DFT-PBEsol predicts that Ag2Cd in R-3m (on the lattice of Ag2In) has a resistivity times mean free path, ρλ (along c) of 9.249 10⁻¹⁶ Ω m².
PET-OMAD-S (machine-learned potential) predicts that tetragonal LuNi₂B₂C in #139 has a shear modulus (Hill average) of 74.63 GPa, a Young's modulus (Hill average) of 198.2 GPa, an elastic constant C11 of 272.7 GPa, an elastic constant C12 of 160.4 GPa, an elastic constant C13 of 135.6 GPa and an elastic constant C33 of 322.9 GPa. Experiment gives LuNi2B2C (I4/mmm) a C11 of 293.9 GPa (77 K, ultrasonic phase method), a C12 of 163.4 GPa (77 K, ultrasonic phase method) and a C33 of 306.8 GPa (77 K, ultrasonic phase method).
DFT-PBEsol gives cubic Pb in #225 (P = 1 GPa) an elastic constant C44 of 21.59 GPa, a Poisson's ratio (Hill average) of 0.382, a longitudinal speed of sound in a polycrystal of 2.439 km/s, a transverse speed of sound in a polycrystal of 1.065 km/s and an elastic Debye temperature of 115.9 K. Experimentally, Pb (Fm-3m) at ambient pressure has a Poisson's ratio of 0.44 (cast), a longitudinal speed of sound of 1960 m/s, or 1.96 km/s (bulk material), a transverse speed of sound of 700 m/s, or 0.7 km/s (rolled) and a Debye temperature of 88 K (approximate value). Experimentally, Pb (fcc, Fm-3m) at ambient pressure has a C44 of 14.98 GPa (single crystal, 296 K).
DFT-PBEsol predicts that RuWMo2 in Fm-3m has a density of 13.17 g/cm³, a mean distance to the nearest neighbour of 2.693 Å, a lattice constant a of 6.218 Å and a mean distance from the Ru site to its 8 nearest neighbours of 2.693 Å.
DFT-PBEsol gives rock-salt LaTe a bulk modulus of 62 GPa. Measurements on it find a bulk modulus of 60.6 GPa.
optB88-vdW predicts that tetragonal AgLi in #141 has a density of states within about 0.2 eV of the Fermi level of 0.327 states/eV per atom and a mean Fermi velocity of 8.601 10⁵ m/s.
HSE06@PBE predicts that perovskite KTaO₃ has a theoretical smallest direct gap of 4.564 eV. Experimentally, KTaO3 (Pm-3m) has a smallest direct gap of 4.35 eV (single crystal, spectroscopic ellipsometry).
MACE-MPA-0 (machine-learned potential) gives rhombohedral LiRhO₂ in #166 (remark: without LO-TO splitting) a highest zone-center phonon of 776 cm⁻¹.
DFT-PBE gives zinc-blende BeS in #216 ([111] axis strained uniaxially by +1.5%) a volume of 14.7 Å³ per atom.
PBE+D3 gives CrB-type CaSi (+1.6% biaxial (001) strain at constant perpendicular cell length) a density of states within about 0.2 eV of the Fermi level of 0.432 states/eV per atom, a mean Fermi velocity of 4.014 10⁵ m/s, an energy relative to the unstrained cell of 4.823 meV/atom and a mean in-plane stress, positive in tension of 1.990 GPa.
DFT-PBEsol gives rock-salt NaCl in #225 (+1.5% (001) biaxial strain) (remark: without LO-TO splitting) a highest zone-center phonon of 182 cm⁻¹. In the lab, NaCl (Fm-3m) shows a highest zone-centre phonon of 164 cm⁻¹ (film, far-infrared transmission).
DFT-PBEsol gives TaTiC in P3m1 a volume of 13.1 Å³ per atom.
revPBE gives BeCdSSe in P3m1 an electron effective mass of 0.18 electron masses.
DFT-r2SCAN predicts that hexagonal ReB2 in P63/mmc (+0.5% uniaxial strain along [0001]) has a density of states within about 0.2 eV of the Fermi level of 0.201 states/eV per atom, an energy relative to the unstrained cell of 0.727 meV/atom and a uniaxial stress, positive in tension of 5.220 GPa.
DFT-PBEsol gives L12 ScAl₃ in #221 (-1.5% (110) biaxial strain) a density of states within about 0.2 eV of the Fermi level of 0.320 states/eV per atom, a mean Fermi velocity of 7.234 10⁵ m/s, a Drude plasma energy (mean over directions) of 5.801 eV, a resistivity times mean free path, ρλ (mean over directions) of 12.88 10⁻¹⁶ Ω m², an energy relative to the unstrained cell of 4.878 meV/atom and a mean in-plane stress, positive in tension of -3.322 GPa.
PBE+D3(BJ) gives wurtzite AlN in P63mc (+3% uniaxial strain along [11-20], other dimensions held) a theoretical smallest direct gap of 3.846 eV. In the lab, unstrained AlN (wurtzite, P63mc) shows a band gap of 6.02 eV (298 K).